DFT results

AuAlS2 (P2/c), +2.25% uniaxial strain along [001], other dimensions held; DD-PBE0; calculated minimum direct energy gap: 2.331 eV
RbSeTl (No. 160), at the lattice parameters of RbTlS; revTPSS; calculated minimum direct energy gap: 1.663 eV
LiAgGa2Te4 (I-4), +3.6% uniaxial strain along [110], other dimensions held; DFT-HSE06; calculated minimum direct energy gap: 1.775 eV; elastic strain energy: 6.888 meV/atom; tension-positive uniaxial stress: 1.952 GPa
BaO$_{8}$SnV$_{2}$ (No. 164); DFT-PBEsol; calculated minimum direct energy gap: 3.332 eV
LiYS2 (I41/amd); DFT-PBEsol; calculated minimum direct energy gap: 1.797 eV
AgCu2AsSe4 (#121), keeping the AgCu2AsS4 lattice; DFT-HSE06; calculated minimum direct energy gap: 0.916 eV
Br$_{6}$Cu$_{2}$Sn (No. 148), under 4 GPa; DD-RSH-CAM; calculated minimum direct energy gap: 2.757 eV
chalcopyrite AgInS$_{2}$; B3LYP; calculated minimum direct energy gap: 1.704 eV; vs measured: band gap 1.9 eV (chalcopyrite, 298 K, low-temperature form)
LaTlS2 (R3m); DFT (LDA); calculated minimum direct energy gap: 2.450 eV
K2CuIrH6 (P-3m1), +1% biaxial strain in the (0001) plane; DFT-HSE06; calculated minimum direct energy gap: 3.231 eV; elastic strain energy: 0.470 meV/atom; average of the two in-plane principal stresses (tension taken as positive): 0.499 GPa
Nb4Rh4Ga2BiSb (I-4); DFT-PBEsol; calculated minimum direct energy gap: 0.362 eV
ordered GaP$_{0.2}$As$_{0.6}$Sb$_{0.2}$ (No. 44); r2SCAN0; calculated minimum direct energy gap: 1.982 eV
As$_{5}$Ga$_{4}$In$_{2}$P (No. 156); r2SCAN+SOC; calculated minimum direct energy gap: 0.303 eV
MgSiPAs (I212121); DD-r2SCANH; calculated minimum direct energy gap: 2.116 eV
ScCuOS (P4/nmm); DFT-HSE06; calculated minimum direct energy gap: 2.675 eV
ordered Mg$_{0.25}$Cd$_{0.25}$Zn$_{0.5}$O (No. 65), +1.5% [010]/[001] shear strain; vdW-DF2; calculated minimum direct energy gap: 0.778 eV
Si$_{2}$Sn (No. 119); GLLB-SC; calculated minimum direct energy gap: 0.623 eV
AgCl$_{3}$Na$_{2}$ (No. 71); PBE0; calculated minimum direct energy gap: 5.253 eV; Voigt–Reuss–Hill shear modulus: 12.67 GPa; Hill Young's modulus E$_{H}$: 33.31 GPa; ν (Hill average): 0.315; polycrystalline longitudinal sound velocity: 3.809 km s⁻¹; speed of sound (shear waves, polycrystal): 1.981 km s⁻¹
GeHf$_{2}$N$_{4}$ (No. 122), +2.4% [001] uniaxial strain, lateral dimensions fixed; DD-RSH-CAM; calculated minimum direct energy gap: 3.249 eV
MgTe$_{6}$Zn$_{5}$ (No. 156), (10$\bar{1}$0)-plane biaxial strain: -1.6%; evGW0@PBEsol; calculated minimum direct energy gap: 2.437 eV
zincite (OZn), under uniaxial strain of -0.5% in the [1$\bar{1}$00] direction; r2SCAN+D3(BJ); calculated minimum direct energy gap: 1.243 eV; vs measured: unstrained OZn (P63mc): band gap 3.37 eV (300 K)
ordered In$_{0.5}$Al$_{0.25}$Ga$_{0.25}$P$_{0.5}$Sb$_{0.5}$ (No. 8), (010) in-plane biaxial strain of -2.4%, no out-of-plane cell relaxation; DFT-r2SCAN; calculated minimum direct energy gap: 1.082 eV
Br$_{2}$IK (No. 194); DD-RSH-CAM; calculated minimum direct energy gap: 4.517 eV
ordered Al$_{0.5}$In$_{0.5}$AgO$_{2}$ (No. 164); SCAN; calculated minimum direct energy gap: 1.934 eV
Ga8PAs7 (R3m); PBE0; calculated minimum direct energy gap: 2.077 eV
Ca6HfSe2S6 (Fm-3m); DFT-HSE06; calculated minimum direct energy gap: 3.252 eV
Al$_{2}$GaN$_{3}$ (No. 71), (010)-plane biaxial strain: -1.5%; PBEsol+D3; calculated minimum direct energy gap: 3.150 eV; vs measured: Al2GaN3 (alloy, P63mc): band gap 4.87 eV (film, optical transmittance and reflectance)
RbNaAg2Se2 (P-3m1); DFT-r2SCAN; calculated minimum direct energy gap: 0.479 eV
AlInSeTe$_{3}$Zn (No. 1); optB88-vdW; calculated minimum direct energy gap: 1.060 eV
ordered PbZnS$_{0.5}$Te$_{1.5}$ (No. 6); r2SCAN+rVV10; calculated minimum direct energy gap: 0.829 eV
Cd$_{2}$HgSe$_{3}$ (No. 156); DFT-HSE06; calculated minimum direct energy gap: 0.789 eV
In$_{6}$O$_{12}$W (No. 148), under uniaxial strain of -3.6% in the [0001] direction; DFT-HSE06; calculated minimum direct energy gap: 3.853 eV